Crystal  Symmetry  Case  Theory  Remark  Result  experiment
magnesium sulfide MgS  P6_3mc  -  AM05  -  orientationally averaged electronic relative permittivity ε_r,∞ 4.041; zero-frequency electronic refractive index (directional average) 2.010; Δn (n_e − n_o) 0.013  MgS (Fm-3m): refractive index = 2.268 (at 589 nm, 298 K); MgS (rock-salt, Fm-3m): electronic permittivity = 5.11
Pt3Zn7  Im-3m  -  r2SCAN  -  computed band-gap energy 0.00 eV  -
SnGeSSe  R3m  -  rSCAN  -  electron effective mass m* 0.28 mₑ  -
cesium oxide Cs2O  R-3m  -3% biaxial strain in the (0001) plane, other dimensions held  PBE  without LO-TO splitting  maximum zone-center phonon frequency (no LO-TO splitting) 292 1/cm  -
scandium titanium aluminum nitride ScTi4AlN2  P-6m2  -  MACE-MPA-0 (machine-learned potential)  -  C44 31.01 GPa  -
silver copper sulfide AgCuS  P4/nmm  at 4 GPa  PBE  -  computed band-gap energy 0.00 eV  AgCuS (room-temperature orthorhombic (beta), Cmc21) at ambient pressure: band gap = 0.9 eV (optical diffuse reflectance)
Au8Sb3As  P4mm  on the lattice of Cu8Sb3As  PBEsol  -  D(E) averaged from about 0.4 eV below to about 0.4 eV above E_F 0.281 states/eV per atom  -
Ir-Ag-Cu-Al compound Ir2AgCuAl12  P3m1  at 15 GPa  vdW-DF-C09  -  D(E) averaged from about 0.4 eV below to about 0.4 eV above E_F 0.321 states/eV per atom  -
niobium chromium phosphide NbCrP8  C2  -  PBEsol  -  crystal density 4.128 g/cc; average nearest-neighbor distance ⟨d_NN⟩ 2.235 angstrom; length of lattice vector a 5.276 angstrom; b-axis lattice constant 11.04 angstrom; c lattice constant 5.791 angstrom; β (conventional cell) 110.5 °  -
Co3PtSi4  R3  -  PBEsol  -  ΔH_f -0.62 eV/atom  -
tin carbide SnC3  P-4m2  -0.8% uniaxial strain along [001]  PET-OMAD-S+D3(BJ) (machine-learned potential)  -  cell volume per atom 9.9 Å³/atom  -
TiCoAl2  I4/mmm  -  r²SCAN+rVV10  -  computed band-gap energy 0.00 eV  -
cubic perovskite SrNbO3  Pm-3m  -3% uniaxial strain along [001]  PW91  -  D(E) averaged from about 0.2 eV below to about 0.2 eV above E_F 0.232 states/eV per atom  -
rock-salt ZrN  -  -  LDA  -  D(E) averaged from about 0.2 eV below to about 0.2 eV above E_F 0.317 states/eV per atom; mean Fermi velocity ⟨v_F⟩ 10.59 10⁵ m/s  -
Mg2Br3F  -  sheet  r2SCAN  -  computed band-gap energy 3.06 eV  -
La-Mn-Zn-Pb compound La2MnZn4Pb  Cmcm  -  PBE  -  maximum site-projected spin moment 3.730 μ_B  -